At the r²SCAN level, Cu2Sb-type MnAlGe [P4/nmm] shows a cell volume per atom of 15 A^3/atom. In the lab, it shows a volume of 15.15 Å³/atom (diffraction).
At the G0W0 from HSE06 with spin-orbit coupling level, As1 Cd1 Sn1 [P63mc, no. 186] (start: HSE06) shows a classification margin from one-shot GW of 0.08 eV, an E_inv (G0W0, negative for inverted bands) of -0.08 eV and a lasting inversion energy from one-shot GW of -0.08 eV.
At the r²SCAN level, Al4 Fe4 Si1 [P4/m, no. 83] shows a volumetric mass density of 5.17 g/cm^3, an E_coh of 4.39 eV/atom and a density of states at the Fermi level of 0.524 per eV per atom.
At the r²SCAN level, a (02-21)-oriented Co1 Pd3 S1 surface [R-3c, no. 167] (remark: perhaps lowered by a distortion) shows a surface formation energy of 1.0 J/m².